{"compound": "silicon carbide (SiC)", "space_group": "Pmma", "system": "4 GPa", "measured": "SiC (R3m) at ambient pressure: volume 10.35 Å³/atom (diffraction)", "method": "GFN1-xTB (tight binding)", "V/N [Å³/atom]": 11}
{"compound": "Hf5NbC3N3", "space_group": "P3m1", "method": "MACE-MPA-0 (machine-learned potential)", "V/N [Å³/atom]": 12}
{"compound": "perovskite MgCNi3", "method": "GGA-PBE", "V/N [Å³/atom]": 11}
{"compound": "B82 Ni2In", "measured": "volume 12.97 Å³/atom (diffraction)", "method": "GGA-PBE", "V/N [Å³/atom]": 14}
{"compound": "Ti2CN", "space_group": "Pmmn", "system": "+1.6% uniaxial strain along [100]", "method": "MACE-MPA-0 (machine-learned potential)", "V/N [Å³/atom]": 10}
{"compound": "Ru2B3", "space_group": "P63/mmc", "measured": "volume 9.36 Å³/atom (diffraction)", "method": "r²SCAN", "V/N [Å³/atom]": 9}
{"compound": "theta-alumina", "system": "(001) biaxial strain, ε = +1.6%", "measured": "unstrained Al2O3 (C2/m): volume 9.37 Å³/atom (diffraction)", "method": "CHGNet 0.3.0 (machine-learned potential)", "V/N [Å³/atom]": 10}
{"compound": "GeSi3O8", "space_group": "C2/m", "system": "(001) biaxial strain, ε = +0.5%", "method": "rigid-ion Morse (force field)", "V/N [Å³/atom]": 9}
{"compound": "InGa2AlSe6", "space_group": "R3", "system": "-1% [0001] uniaxial strain", "method": "optB88-vdW", "V/N [Å³/atom]": 24}
{"compound": "NaZnP", "space_group": "P4/nmm", "method": "PBE+D3", "V/N [Å³/atom]": 18}
{"compound": "MgCdZnO3", "space_group": "P3m1", "system": "+1% biaxial strain in the (11-20) plane", "method": "SevenNet-0 (machine-learned potential)", "V/N [Å³/atom]": 11}
{"compound": "Ta3NbO10", "space_group": "Pm", "method": "MACE-MPA-0+D3(BJ) (machine-learned potential)", "V/N [Å³/atom]": 14}
{"compound": "CdZnSSe", "space_group": "R3m", "method": "RPBE", "V/N [Å³/atom]": 26}
{"compound": "Cd2AsH", "space_group": "R3m", "system": "2 GPa", "method": "GGA-PBE", "V/N [Å³/atom]": 20}
{"compound": "Mg2Zn2S3Se", "space_group": "P3m1", "system": "(0001) biaxial strain, ε = -0.8%", "method": "GGA-PBEsol", "V/N [Å³/atom]": 21}
{"compound": "Sn4SiGe3", "space_group": "P3m1", "method": "GFN1-xTB (tight binding)", "V/N [Å³/atom]": 28}
{"compound": "Fe3Co3Pd2Ni4", "space_group": "Cm", "system": "+3.6% [100] uniaxial strain", "method": "EAM (force field)", "V/N [Å³/atom]": 12}
{"compound": "Mo3InSe3", "space_group": "P63/m", "system": "+1.5% [11-20] uniaxial strain", "method": "GGA-PBE", "V/N [Å³/atom]": 23}
{"compound": "Fe2Co3Ni3", "space_group": "P-4m2", "system": "-0.8% biaxial strain in the (001) plane", "method": "MACE-MPA-0 (machine-learned potential)", "V/N [Å³/atom]": 11}
{"compound": "TaSi3C4", "space_group": "Cm", "system": "(100) biaxial strain, ε = +1%", "method": "PET-OMat-S (machine-learned potential)", "V/N [Å³/atom]": 11}
{"compound": "AlBP2", "space_group": "C2/m", "system": "4 GPa", "method": "rev-vdW-DF2", "V/N [Å³/atom]": 14}
{"compound": "Pb2MnS3", "space_group": "C2/m", "method": "GGA-PBEsol", "V/N [Å³/atom]": 22}
{"compound": "Cs2Mg3N2Se", "space_group": "P6/mmm", "method": "MACE-MPA-0 (machine-learned potential)", "V/N [Å³/atom]": 34}
{"compound": "RuCo4Si10", "space_group": "I4/mmm", "system": "+1% biaxial strain in the (001) plane", "method": "GGA-PBE", "V/N [Å³/atom]": 13}
{"compound": "K3Na2Br5", "space_group": "I4/mmm", "method": "GGA-PBEsol", "V/N [Å³/atom]": 32}
{"compound": "CaSrHf2O6", "space_group": "P4/mmm", "method": "MACE-MPA-0 (machine-learned potential)", "V/N [Å³/atom]": 14}
{"compound": "SnSi3O8", "space_group": "C2/m", "method": "rigid-ion Morse (force field)", "V/N [Å³/atom]": 9}
{"compound": "SnGeSb2Te5", "space_group": "Cm", "system": "+1% biaxial strain in the (010) plane", "method": "PET-OMat-S (machine-learned potential)", "V/N [Å³/atom]": 34}
{"compound": "SiSn", "space_group": "Cm", "method": "PET-OMAD-S (machine-learned potential)", "V/N [Å³/atom]": 27}
{"compound": "BaCa2Ti3O9", "space_group": "Cmmm", "system": "3 GPa", "method": "r²SCAN", "V/N [Å³/atom]": 12}
{"compound": "InGaAs2", "space_group": "Cm", "system": "Cm order with 44% unlike pairs", "method": "GGA-PBE", "V/N [Å³/atom]": 27}
{"compound": "Pb2FeI6", "space_group": "Fm-3m", "method": "DFT-LDA", "V/N [Å³/atom]": 30}